In experiments on TiS2 (hexagonal, P-3m1), the formation enthalpy is -407.1 kJ/mol, or -1.406 eV/atom (298 K). According to PET-OMat-S (machine-learned potential), hexagonal TiS2 [P63/mmc] (remark: doubtful: it includes the strain energy of another functional's geometry) has a formation enthalpy of -1.1 eV per atom.

According to HSEsol, hexagonal RbKNaAs [P63mc] (fixed RbKNaSb cell) has a computed lowest direct band-gap energy E_dir of 0.366 eV and a median optical transition energy E_med of 2.381 eV.

At the PBEsol level, monoclinic CuAg2VS3Se [Cm] (remark: doubtful) shows an effective mass of electrons of 1.86 m_0.

According to PBEsol, rhombohedral Ti3SbTe6 [R-3] (remark: without LO-TO splitting) has an ω_max(Γ) of 270 cm⁻¹.

At the PBEsol level, tetragonal W2N [P42/mnm] shows a volume of 12 A^3/atom.

As measured, Ga0.6In0.4P (alloy, F-43m) has an optical gap of 1.85 eV (continuous film 3-3.5 nm thick on GaP(111), ion-implanted and annealed, light absorption edge extrapolation). At the HSE06 level, In2Ga3P5 [Imm2] (-1.6% biaxial strain in the (100) plane) shows a computed E_gap of 1.9 eV.

As measured, unstrained YSe (Fm-3m) has a volume of 23.19 Å³/atom (diffraction). At the HSE06 level, B1 YSe (uniaxial strain ε = +1.6% along [001]) shows a volume of 24 A^3/atom.

According to r2SCAN, hexagonal Ir2Al3 [P63/mmc] (at 6 gigapascals) (remark: doubtful) has a length of lattice vector c of 12.81 Å.

According to r2SCAN, tetragonal Ti3Cu5Al2 [P4/mmm] (remark: doubtful) has a density of states N(E) averaged over approximately E_F ± 0.2 eV of 0.910 states/eV per atom.

According to B1WC, rhombohedral Y2ScGaO6 [R-3] (fixed Y2ScAlO6 cell) has a computed E_gap of 6.1 eV.

According to SevenNet-l3i5 (machine-learned potential), rhombohedral CrBiS2 [R-3m] has a volume of 22 A^3/atom.

According to r2SCAN, monoclinic Mg3AsCl3 [Pm] has a modulus of rigidity (Hill average) of 8.09 GPa, a Young's modulus E in the Hill approximation of 21.29 GPa, a Poisson's ratio ν_H in the Hill approximation of 0.317, a longitudinal wave velocity of the polycrystalline aggregate of 3.776 km/s and a polycrystalline transverse sound velocity of 1.956 km/s.

According to PBEsol, CuGa3As2Se2 [P-4m2] has a volume of 22 A^3/atom.

Experiment gives C14H22Cl2Cu2N4O2 (P-1) at ambient pressure a volume of 9.98 Å³/atom (293 K, diffraction). At the HSE06+D3(BJ) level, triclinic C14H22Cl2Cu2N4O2 [P-1] (at 4 gigapascals) shows a volume of 8 A^3/atom.

At the PET-OMat-S (machine-learned potential) level, orthorhombic NbWMo2Te8 [Pmm2] (remark: doubtful: it includes the strain energy of another functional's geometry) shows a formation enthalpy of -0.3 eV per atom.

According to PBEsol, hexagonal VZnGa [P63/mmc] (at 1.5 gigapascals) has a volumetric strain of -1.058 %.

In experiments on KInSe2 (C2/c), the optical gap is 2.71 eV (at an unstated temperature, from a Tauc plot of absorption, on a film). At the DD-r²SCANH level, tetragonal KInSe2 [I-42d] shows a computed E_gap of 3.0 eV.

According to PBEsol, tetragonal Hg3SeTe2 [I-4m2] (at 4 gigapascals) has an a-axis length of 4.441 Å, a length of lattice vector c of 18.52 Å, a density of 8.509 g/cm^3, a mean nearest-neighbour (NN) spacing of 2.685 Å, a smallest first-neighbour distance of tellurium of 2.747 Å and a maximum first-shell bond length around tellurium of 2.747 Å.

At the r²SCAN+D3(BJ) level, cubic Cd3HgTe4 [Pm-3m] shows a volume of 28 A^3/atom.

According to LDA, orthorhombic C4H12Si [Pnma] (at 2 gigapascals) has a directional harmonic mean hole mass ⟨1/m_h*⟩⁻¹ of 1.571 m_0.

At the r2SCAN level, NbRu2RhAl2 [P4mm] shows a computed E_gap of 0.0 eV.

According to PBEsol, TiSi2-type RuAl2 (+2% biaxial (001) strain at constant perpendicular cell length) has an energy relative to the unstrained structure of 13.43 meV per atom and an average in-plane stress (tensile positive) of 7.434 GPa.

According to PET-OMat-S (machine-learned potential), a sheet of Hf3TiS8 (+3% biaxial strain in its plane) has an energy relative to the unstrained structure of 18.44 meV per atom and an average in-plane stress (tensile positive) of 2.472 N/m.

According to r²SCAN+rVV10, tetragonal Hf2FePtSb2 [I-42d] (-2.4% biaxial strain parallel to (001)) has a directional harmonic mean hole mass ⟨1/m_h*⟩⁻¹ of 1.390 m_0, an energy relative to the unstrained structure of 21.81 meV per atom and an average in-plane stress (tensile positive) of -7.622 GPa.

According to PET-OMat-S (machine-learned potential), SrGe2Te3 [Immm] (remark: without LO-TO splitting) has an ω_max(Γ) of 173 cm⁻¹.

At the PBEsol level, tetragonal Fe2WCSn [P4/mmm] (-1% biaxial strain parallel to (001)) shows a density of states N(E) averaged over approximately E_F ± 0.2 eV of 0.669 states/eV per atom, a DOS spin polarization near E_F of -33.97 %, a largest local spin magnetic moment μ_spin of 1.724 μB, an orbital moment m_orb of the most strongly magnetic element of 0.067 μB, an energy relative to the unstrained structure of 4.041 meV per atom and an average in-plane stress (tensile positive) of -5.155 GPa.

At the HSE12s level, trigonal Na2SnF6 [P-31m] shows a computed lowest direct band-gap energy E_dir of 8.336 eV.

According to rVV10, triclinic CH3N3O2Se [P-1] has an effective mass of electrons of 2.68 m_0.

According to PBEsol, CsNa2Bi [Fm-3m] (on the lattice of CsNa2Sb) (remark: doubtful: the gap is so narrow that the bands may be inverted) has an effective mass of electrons of 0.03 m_0.

According to MACE-MPA-0 (machine-learned potential), orthorhombic K2BaIrO5 [Immm] has a bulk modulus K of 59 GPa.

At the r2SCAN level, monoclinic Ca2Y3ScO8 [Cm] shows a volume of 14 A^3/atom.

According to rev-vdW-DF2, trigonal Ti2V2SSe7 [P3m1] has a volume of 21 A^3/atom.